LaNiIr4 (P-6m2)
functional: r2SCAN
calculated electronic band gap: 0.00 eV

Cs₂NaAlF₆ (Fm3̄m)
functional: GW (G0W0 from r2SCAN)
calculated electronic band gap: 11.64 eV

Cs₂HgGeTe₄ (I4̄2m)
functional: HSEsol
calculated electronic band gap: 1.19 eV

LiZrPdGa (F4̄3m)
functional: HSE06
calculated electronic band gap: 1.13 eV

cubic double perovskite Ba₂ZnWO₆
functional: an optimally tuned hybrid with spin-orbit coupling
calculated electronic band gap: 4.90 eV

Ag₃CrO₄Cl (P4/nmm)
functional: HSE06
calculated electronic band gap: 2.28 eV

Mg2SbN3 (P42/mnm)
functional: r2SCANh
calculated electronic band gap: 2.66 eV

NiSi₃P₄ (P4̄3m)
functional: r2SCAN
calculated electronic band gap: 0.63 eV

Li₆TeS₂ (P6̄2m)
functional: HSEsol
calculated electronic band gap: 3.70 eV

KMg₂Mn₂As₃ (P4mm)
functional: r2SCAN
calculated electronic band gap: 0.87 eV

Sr₂GaAsO₆ (Fm3̄m)
functional: HSE06
calculated electronic band gap: 2.00 eV

CsRbO (F4̄3m)
functional: HSE06
calculated electronic band gap: 1.34 eV

TlSi2BTe6 (P1)
functional: HSE06
calculated electronic band gap: 1.89 eV

CuTe₂Br (P2₁/c)
functional: HSE06
calculated electronic band gap: 1.32 eV
experimental value: optical gap 1.2 eV (single crystal, 298 K, spectral reflectance)

rock-salt BaTe (Fm-3m), start: HSE06
functional: GW (G0W0 from HSE06)
calculated electronic band gap: 3.16 eV

NaZn₄Sb₃ (P6₃/mmc)
functional: HSE06
calculated electronic band gap: 0.00 eV

ordered Mg₀.₅Cd₀.₅Se (R3m)
functional: HSE06
calculated electronic band gap: 2.31 eV

LuSI (Pmmn)
functional: HSE06
calculated electronic band gap: 3.41 eV

Ta3NbNi2 (F222)
functional: r2SCAN
calculated electronic band gap: 0.00 eV

La₂GeBr₂ (R3̄m)
functional: r2SCAN+D4
calculated electronic band gap: 0.66 eV

NaNd₂OsO₆ (P2₁/c)
functional: HSE06
remark: 4f levels left out
calculated electronic band gap: 2.68 eV

2H-MoTe2 (P63/mmc)
functional: r2SCAN
calculated electronic band gap: 1.06 eV
experimental value: band gap 1.0 eV (2H)

Li₂SiS₃ (Cmc2₁)
functional: DD-r2SCANH
calculated electronic band gap: 5.05 eV

B₂O₃ (P6₁)
functional: DD-r2SCANH
calculated electronic band gap: 11.70 eV
experimental value: B2O3 (amorphous): optical gap 7.2 eV